Simulation summary

| crystal | symmetry | case | observed | method | remark | result |
|---|---|---|---|---|---|---|
| Cl-on-Al substitutional defect at a CsCl-type NiAl Σ5 (310)[001] symmetric tilt CSL boundary | - | 3.86 solutes per nm² of boundary | - | r²SCAN + Landauer transport | this method missed its lab check on pure metals' clean boundaries; the solute changed the boundary's structure; may not be converged | excess specific resistance relative to the clean boundary 0.971 fΩ m²; RA 1.55 fΩ m²; mean reflection coefficient for electrons 60.7 %; Landauer conductance per unit area 0.3927 ×10¹⁵ S/m² |
| La7Ni16 | I-42m | - | a = 7.355, c = 14.51 Å (diffraction) | r2SCAN meta-GGA | - | unit-cell edge length a 7.268 Å; lattice parameter c 14.379 Å |
| low-density amorphous InGaZnO4 (5.24 g/cm³) | - | O atom (bonded to 2 In, 1 Ga and 1 Zn; 2.82 Å from the defect) at interstitial H (charge -1; as a hydroxyl; nearest metals In at 2.6 Å, In at 2.6 Å, Ga at 2.7 Å, Ga at 2.8 Å and In at 2.8 Å) | - | LAK on r²SCAN geometries | such values missed their lab check; a learned potential made the glass; metals trap two of the electrons, and in HSE06 such forms are almost never as stable as charge +1 | ¹⁷O QCC (C_Q) -1.82 MHz |
| amorphous In-Zn-O with In:Zn = 2:1 | - | O atom (bonded to 3 In and 1 Zn at 2.08 to 2.34 Å), pristine structure from quench run 2 | - | r2SCAN meta-GGA | such values missed their lab check; a learned potential made the glass | ¹⁷O QCC (C_Q) 2.76 MHz; asymmetry ηQ of the quadrupole coupling tensor 0.60 |